EuTiO3 [Pm-3m]
functional: DFT (LDA)
elastic constant C33: 403 GPa
elastic constant C44: 97.4 GPa
elastic constant C66: 97.4 GPa
observed: C44 = 116.3 GPa (cubic perovskite, single crystal, 288 K, resonant ultrasound spectroscopy)

alpha-tin [Fd-3m]
functional: SCAN
volume: 35 Å³/atom
observed: volume = 34.19 Å³/atom (diffraction)

orthorhombic LaGaO3 [Pnma]
functional: LAK, under hydrostatic pressure
bulk modulus: 172 GPa
observed: bulk modulus = 165 GPa (second-order Birch-Murnaghan fit to published V-P data)

tetragonal LaCoGe3 [I4mm]
functional: revPBE+D3
lattice constant a: 4.290 Å
lattice constant c: 9.778 Å
observed: a = 4.351, c = 9.872 Å (tetragonal BaNiSn3 type, 300 K, powder X-ray diffraction)

orthorhombic palladium iodate (Pd(IO3)2) [Pbca], on the r2SCAN+rVV10 structure
functional: PBE0
computed least direct gap: 3.79 eV

monoclinic neodymium phosphate (NdPO4) [P21/c]
functional: rev-vdW-DF2
volume: 12 Å³/atom
observed: volume = 12.14 Å³/atom (diffraction)

orthorhombic EuGa2Se4 [Fddd], on the r2SCAN+rVV10 structure
functional: r2SCANh
computed band gap: 1.4 eV

rock-salt strontium oxide
functional: revPBE+D3
remark: of the electrons alone, at long wavelengths
refractive index: 1.94
birefringence: 0.000
observed: refractive index = 1.87 (at 589.3 nm, 293 K)

monoclinic cobalt phosphorus trisulfide (CoPS3) [C2/m]
functional: B3LYP
remark: it relaxed far from the starting structure; in its own antiferromagnetic order
net moment: 0.0 μB/atom

scheelite-type zirconium germanate
functional: HSEsol
computed least direct gap: 6.02 eV

rock-salt HfC [Fm-3m]
functional: DFT-PBEsol
lattice constant a: 4.607 Å
observed: a = 4.64 Å (powder, X-ray diffraction)

c-boron nitride
functional: revTPSS
volume: 6 Å³/atom
observed: volume = 5.91 Å³/atom (diffraction)